According to r2SCAN+rVV10, Pb26BeS27 (No. 156) has a D_calc of 7.35 g cm⁻³, a decomposition energy (negative if stable) of 26 meV atom⁻¹ and an E_coh per atom of 3.75 eV per atom. At the DFT (r2SCAN) level, Ni6CdZnB4 (Cm) shows a D_calc of 8.20 g cm⁻³, a decomposition energy (negative if stable) of 33 meV atom⁻¹, an E_coh per atom of 4.83 eV per atom and an electronic DOS g(E_F) of 0.34 per eV per atom. At the DFT (r2SCAN) level, β-TeO2 (Pbca) shows an elastic shear modulus of 17 GPa and an E of 42 GPa. In the lab, TeO2 (P41212) shows a Young's modulus of 45 GPa. In the lab, TeO2 (paratellurite, P41212) shows a shear modulus of 19 GPa (298 K, isotropic average). According to RPBE, the (133) surface of Ti3Al2Si4 (Amm2) (slab: large) has a H adsorption energy (RPBE) of -0.59 eV. According to DFT (r2SCAN), Cr3Mn10Si5 (No. 107) has a formation enthalpy of -0.2 eV per atom. According to DFT (r2SCAN), W5Si6 (I4/mmm) has a formation enthalpy of -0.3 eV per atom. According to DFT (r2SCAN), YIrZn (No. 62) has a computed band gap of 0.0 eV. According to hybrid DFT (HSE06), CuGaSiSe4 (I-4) has a computed band gap of 1.7 eV. At the r2SCAN+rVV10 level, Li7Ag5Sc4Sn4O20 (15-3) (No. 12) (remark: may be polar) shows a surface energy per unit area of 1.3 J m-2. At the DFT (r2SCAN) level, Mn2CoGa (No. 44) (remark: the magnetic order is undecided) shows a maximum atomic magnetic moment μ_max of 3.53 μB, a saturation magnetic polarisation J_s of 0.00 T, a magnitude of the spin polarisation P at the Fermi energy of 0.00 % and an E(lowest non-FM order) − E(FM) of -98 meV per magnetic atom. In the lab, Mn2CoGa (F-43m) shows a saturation moment per atom of 0.5125 μB (polycrystal, 5 K, SQUID VSM magnetisation). At the DFT (r2SCAN) level, SrCaEr6Ir14Si14 (P4mm) shows an elastic shear modulus of 103 GPa and an E of 255 GPa. At the DFT (r2SCAN) level, Rh12Pt2As7 (R-3) shows a mean atomic volume of 16 A^3/atom. At the DFT (r2SCAN) level, CsRbPdTeO5 (No. 11) shows a computed band gap of 1.8 eV. According to DFT (r2SCAN), LuZrN2 (No. 129) has a mean atomic volume of 13 A^3/atom. According to DFT (r2SCAN), CsRa2Nb3O10 (No. 123) has a D_calc of 6.60 g cm⁻³, a decomposition energy (negative if stable) of 9 meV atom⁻¹ and an E_coh per atom of 6.19 eV per atom. At the DFT (r2SCAN) level, BaGa4O7 (No. 176) shows an elastic shear modulus of 70 GPa and an E of 183 GPa. At the r2SCAN+rVV10 level, Mg(BF4)2 (No. 12) shows a formation enthalpy of -3.3 eV per atom. At the r2SCAN+rVV10 level, KSc4Zr4Nb2C9F2 (No. 166) shows a formation enthalpy of -1.2 eV per atom. According to DFT (r2SCAN), CsTa28Nb16Sb8 (001) (No. 123) has a vacuum work function of 2.2 eV. According to DFT (r2SCAN), PaVO5 (001) (No. 14) has a surface energy per unit area of 0.8 J m-2. According to hybrid DFT (HSE06), CuInZr2S6 (P21/m) has a computed direct gap E_g^dir of 1.69 eV. According to the study of a defect (r2SCAN, along one configuration coordinate), K on Ba's site in Ba3PtZrSe2S4 (Cc) has a room-temperature linewidth of the acceptor emission band of 0.35 eV and a defect Huang-Rhys factor S of 17.8. At the DFT (r2SCAN) level, La2Pa2TiN5 (No. 71) shows an elastic shear modulus of 83 GPa and an E of 207 GPa. At the hybrid DFT (HSE06) level, AuAlF8 (No. 56) shows a computed band gap of 3.7 eV.